First-principles data

1. IrLaSbH2 (P63/mmc): r2SCAN meta-GGA calculated energy band gap 0.00 eV
2. HfY2O5 (C2/c): HSE06 hybrid DFT calculated min. direct gap 6.41 eV, calculated density 6.43 g/cc, signed distance to the hull of all other phases (positive above) 61 meV per atom
3. silica sodalite (SiO2) (Im-3m): r2SCAN meta-GGA calculated density 1.68 g/cc, signed distance to the hull of all other phases (positive above) 20 meV per atom, cohesive energy (E_coh) 6.45 eV per atom [lab value: SiO2 (amorphous, fused quartz): density = 2200 kg/m³, or 2.2 g/cm³ (298 K); SiO2 (α): cohesive energy = 1851 kJ/mol (0 K, from formation enthalpies)]
4. Ga2MgSe4 (Pc): HSE06 hybrid DFT calculated energy band gap 2.94 eV [lab value: Ga2MgSe4 (defect chalcopyrite-like, tetragonal, I-4): band gap = 2.96 eV (powder, 300 K, UV-Vis-NIR diffuse reflectance)]
5. SnKRbI6 (I-4): r2SCAN+rVV10 calculated density 4.49 g/cc, cohesive energy (E_coh) 2.52 eV per atom
6. V3Cr13 (Pm-3m): DFT (PBE) E_form -0.04 eV per atom
7. NiCo2CaB2 (Cmmm): r2SCAN meta-GGA cell volume per atom 10.8 A^3/atom
8. U3AsN4 (R-3m): r2SCAN meta-GGA E_form -1.58 eV per atom
9. TaLaRa2O6 (C2/m): HSE06 hybrid DFT calculated energy band gap 4.99 eV
10. AuP (I4/mmm): r2SCAN meta-GGA E_form -0.10 eV per atom
11. FeMnSe2 (Ibam): r2SCAN meta-GGA largest local moment 4.08 μB, magnetisation μ0M 0.12 T, E(lowest non-FM order) − E(FM) -303 meV per magnetic atom
12. CrAlGe (Fdd2): DFT (PBE) net magnetization 0.32 μB per atom [lab value: CrAlGe (TiSi2 type, orthorhombic, Fddd): saturation moment per atom = 0.138 μB (5 K, Arrott plot)]